First-principles data

cubic BaSnO3 (Pm-3m), on the r2SCAN structure by AFQMC (remark: in a supercell of 10 atoms, carried to the infinite crystal by the RPA) → volume per atom 13.9 Å³/atom; vs experiment: volume = 13.87 Å³/atom (diffraction)
Ce3Ga3Ge2O10S3 (P-62c) by HSE06 → volume per atom 15.7 Å³/atom
orthorhombic In4Ba5Te4S7 (Imm2) by revPBE → volume per atom 34.1 Å³/atom; vs experiment: volume = 31.43 Å³/atom (293 K, diffraction)
Pb3Bi(PO4)3 (Cc) by r2SCAN+D3 → volume per atom 14.6 Å³/atom
ScF3 (Pm-3m) by r2SCANh → volume per atom 16.3 Å³/atom; vs experiment: volume = 16.15 Å³/atom (300 K, diffraction)
foordite (Nb2SnO6) by PBEsol → volume per atom 12.9 Å³/atom; vs experiment: volume = 12.87 Å³/atom (diffraction)
chalcopyrite GaCuTe2 (I-42d) by MS2 → volume per atom 26.7 Å³/atom
magnesiochromite (Cr2MgO4) by AM05 → volume per atom 10.2 Å³/atom; vs experiment: volume = 10.33 Å³/atom (diffraction)